Simulation summary

Formula	Space group	System	Method	Remark	Result	experiment
2H-SnS2	P-3m1	at 4.5 GPa	PBE+D3(BJ)	without LO-TO splitting	highest Γ-point phonon frequency 340 1/cm	SnS2 (P-3m1) at ambient pressure: highest zone-centre phonon = 339 cm⁻¹ (single crystal, room-temperature far-infrared reflectivity)
defect chalcopyrite cadmium gallium selenide	-	-	PBEsol	-	Voigt–Reuss–Hill shear modulus 20.31 GPa; Hill Young's modulus EH 51.39 GPa; C11 52.89 GPa; C12 23.14 GPa; C13 30.81 GPa	-
zinc-blende ZnS	F-43m	at 4.5 GPa	r2SCAN+D3(BJ)	-	V/N 18.2 Å3/atom	ZnS (F-43m) at ambient pressure: volume = 19.09 Å³/atom (diffraction)
B1 scandium phosphide	-	-	PET-OMAD-S (machine-learned potential)	-	Poisson's ratio νH in the Hill approximation 0.256; speed of sound (longitudinal, polycrystalline) 7.161 km/s; shear sound speed (polycrystalline) 4.102 km/s; elastic-constant Debye temperature TD 517.2 K	-